Calculated properties

| Formula | Symmetry | Case | Theory | Remark | Result | experiment |
|---|---|---|---|---|---|---|
| Al4BSb5 | I-4m2, #119 | - | PET-OMAD-S (machine-learned potential) | - | cell volume per atom 27 A^3/atom | - |
| ZrCu2Tl2Se4 | C2/m, #12 | (001) biaxial strain, ε = -1% | PET-MAD-S 1.6 (machine-learned potential) | - | cell volume per atom 23 A^3/atom | - |
| Bi3S3O2 | I4/mmm, #139 | at p = 3 GPa | HSE06+D3 | - | computed minimum direct energy gap 0.595 eV | - |
| AgScBaSe3 | P21/m, #11 | (001) biaxial strain, ε = +0.8% | DFT-r2SCAN | - | electron band mass 0.56 m₀ | - |
| scheelite-type BaMoO4 | I41/a | -1.5% biaxial strain in the (001) plane | DFT-r2SCAN | - | computed energy band gap 4.5 eV | unstrained BaMoO4 (scheelite, I41/a): optical gap = 4.5 eV (powder, ball-milled 5 h at 500 rpm, crystallite size 24 nm, UV-Vis absorption) |
| YLaK2O4 | P2/m, #10 | - | DFT-r2SCAN | - | E_f -3.0 eV per atom | - |
| calcium tungstate | I41/a, #88 | uniaxial strain ε = +1.5% along [001] | DFT-PBEsol | - | strain energy 0.693 meV per atom; uniaxial stress (+ tensile, − compressive) 1.573 GPa | - |
| Ga2CuRh2MnTi2 | P-4m2, #115 | - | DFT-PBEsol | without LO-TO splitting | highest Γ-point phonon frequency 298 cm^-1 | - |
| Y2ZnSnN4 | Pm | - | DFT (LDA) | - | cell volume per atom 15 A^3/atom | - |
| wurtzite-derived beryllium silicon nitride | - | uniaxial strain ε = -0.8% along [010] | PET-OMAD-S (machine-learned potential) | - | cell volume per atom 8 A^3/atom | unstrained BeSiN2 (Pna21): volume = 8.36 Å³/atom (diffraction) |
| Al2CuAu6 | C2/m, #12 | (001) biaxial strain, ε = +1.2% | DFT-PBEsol | - | D(E) averaged from about 0.2 eV below to about 0.2 eV above EF 0.277 states/eV per atom; strain energy 1.436 meV per atom; average of the two in-plane principal stresses (tension taken as positive) 1.246 GPa | - |
| Mn6CN2 | P-31m, #162 | at p = 10 GPa | MACE-MPA-0 (machine-learned potential) | - | elastic tensor component C44 128.8 GPa; VRH Poisson's ratio 0.289; speed of sound (longitudinal, polycrystalline) 6.719 km/s; transverse acoustic velocity vT in polycrystalline form 3.662 km/s; θD from the mean sound velocity 591.5 K | - |